Cd3Hg2S4Te [No. 44] | PET-MAD-S 1.6 (machine-learned potential) | ΔHf: -0.54 eV per atom
SnSi3 [No. 51], -2% [001] uniaxial strain | rSCAN | average DOS within approximately ±0.2 eV of the Fermi level: 0.092 states/eV per atom
KLa2FeO6 [R-3] | rev-vdW-DF2+U | highest spin magnetic moment among all atomic sites: 3.021 μB
ScHfMo4 [No. 216], pressure: 5 GPa | r2SCAN | cell length a: 7.491 Å | crystal density: 9.595 g/cm^3 | mean nearest-neighbour (NN) spacing: 2.798 Å | minimum first-shell distance around Sc: 3.105 Å | d_max from Sc to its first coordination shell: 3.244 Å | relative volume change: -2.517 %
NbTiSi4 [No. 38] | PBEsol | resistivity ρ at 300 K: 30.3 μΩ·cm
CaMn2P2 [P21/m] | PBEsol (remark: doubtful) | average DOS within approximately ±0.2 eV of the Fermi level: 0.757 states/eV per atom | spin polarization around the Fermi energy: -17.85 % | highest spin magnetic moment among all atomic sites: 1.578 μB; vs experiment: CaMn2P2 (P-3m1): ordered moment 4.2 μB (single crystal, for Mn, 6 K, single-crystal neutron diffraction)
ZrMoSe3Te [No. 156] | r²SCAN+rVV10 | lowest ω_opt(Γ) (< 0 if imaginary): 19.53 cm-1
MgYIr2Ga2 [No. 164] | PET-OMat-S (machine-learned potential) | ΔHf: -0.66 eV per atom
1T-PtS2, (10-10)-plane biaxial strain: -3% | rVV10 | volume: 18.3 A^3/atom; vs experiment: unstrained PtS2 (P-3m1): volume 18.26 Å³/atom (diffraction)
orthorhombic LaYO3, (001)-plane biaxial strain: +2.4% | r2SCAN | lowest ω_opt(Γ) (< 0 if imaginary): 77.91 cm-1 | one-third of the trace of the high-frequency dielectric tensor: 4.231 | n∞ (orientational average): 2.057
TaMo2SiC4 [No. 156] | r2SCAN | average DOS within approximately ±0.2 eV of the Fermi level: 0.248 states/eV per atom
AgInSn [No. 26] | TM (remark: doubtful: it includes the strain energy of another functional's geometry) | ΔHf: -0.02 eV per atom
Rb2AuCl [No. 63] | r2SCAN | lowest ω_opt(Γ) (< 0 if imaginary): 23.47 cm-1
KIn2ClBr2 [No. 139] | PBEsol | direction-averaged hole mass mh (harmonic mean): 0.314 m_0 | Hill-averaged shear modulus GH: 6.92 GPa | Young's modulus (Voigt–Reuss–Hill average): 18.60 GPa | C11: 29.47 GPa | C12: 22.54 GPa
In4PSb3 [No. 160], (0001)-plane biaxial strain: -1.5% | HSE06 | volume: 31.9 A^3/atom
Ta2V3Ge [R-3m] | HSE06 | ΔHf: -0.34 eV per atom
Ta2Sn2S7Se [P3m1], -0.75% uniaxial strain along [11-20] | HSE06+D3(BJ) | average DOS within approximately ±0.4 eV of the Fermi level: 0.233 states/eV per atom | elastic strain energy: 0.468 meV/atom | stress along the uniaxial loading direction (positive for tension): -1.103 GPa
CuAl5 [No. 123] | LDA (remark: doubtful) | average DOS within approximately ±0.2 eV of the Fermi level: 0.332 states/eV per atom
CsKRb2Mg4As4 [I4mm] | PET-OMat-S (machine-learned potential) | volume: 29.9 A^3/atom
CsPb2F5 [I4/mmm], +1.6% uniaxial strain along [100] | r²SCAN+rVV10+SOC | elastic strain energy: 1.097 meV/atom | stress along the uniaxial loading direction (positive for tension): 1.186 GPa
Ti3Pt2Al [P4/mmm] | PBEsol | K0: 173 GPa
Ni2HfAs2 [No. 164] | HSE06 | calculated electronic band gap: 0.00 eV
Sr2Pt2InSi [No. 99] | PBEsol | volume: 24.4 A^3/atom
TiV2 [No. 139] | N12 | average DOS within approximately ±0.2 eV of the Fermi level: 1.782 states/eV per atom | avg. Fermi velocity vF: 2.616 10⁵ m/s | intraband plasma frequency ωp (isotropic average): 5.447 eV | basal-plane Drude plasma energy ħω_p: 5.868 eV | Drude plasma frequency for light polarized along c: 4.490 eV | orientation-averaged ρλ product: 5.031 10⁻¹⁶ Ω m²